Computed values

At the r2SCAN level, ThCr2Si2-type BaRh₂As₂ shows a density ρ of 7.65 g/cm3, a decomposition energy ΔE_d (compound minus competing phases) of -102 meV per atom, a cohesive energy E_c of 4.67 eV per atom and a DOS at the Fermi level of 0.65 per eV per atom. According to r²SCAN+U, VO [Cmcm] has an atomic volume of 10.0 Å3/atom. Experiment gives VO (Fm-3m) a volume of 8.57 Å³/atom (diffraction). According to r2SCAN, Hf₃Os₂IrGe₃ [Ima2, No. 46] has a total magnetic moment per atom of 0.00 μB/atom. At the r2SCAN level, (H3O)Na3(SO4)2·H2O [P1] shows a density ρ of 2.28 g/cm3, a decomposition energy ΔE_d (compound minus competing phases) of 29 meV per atom and a cohesive energy E_c of 4.00 eV per atom.